Computed values

We ran TASK on Mg2Si (Fm-3m) (+1% biaxial strain in the (110) plane) and found that its calculated minimum direct energy gap is 2.786 eV. In the lab, unstrained Mg2Si (Fm-3m) shows a smallest direct gap of 2.17 eV (roughly, at 77 K, by reflectivity). We ran DFT-PBEsol on RbCsPtF6 (P312) and found that its calculated minimum direct energy gap is 2.651 eV. We ran DFT-HSE06 on GaAgSe2 (P42/m) and found that its calculated minimum direct energy gap is 3.512 eV. Experimentally, GaAgSe2 (I-42d) has a band gap of 1.83 eV. We ran SCAN+rVV10 on Ca4PCl5 (C2/m) (+2% uniaxial strain along [100]) and found that its calculated minimum direct energy gap is 2.255 eV. When Be2SnZn2S5 (Imm2) is calculated with DFT-r2SCAN, the calculated minimum direct energy gap is 0.745 eV. When BeHg3S4 (I-42m) is calculated with GW (G0W0 from r²SCAN), the calculated minimum direct energy gap is 1.314 eV. We ran DFT-HSE06 on CdLiRbO2 (P3m1) and found that its calculated minimum direct energy gap is 2.720 eV. We ran optB86b-vdW on InGa3Al2N6 (Cm) and found that its calculated minimum direct energy gap is 1.633 eV.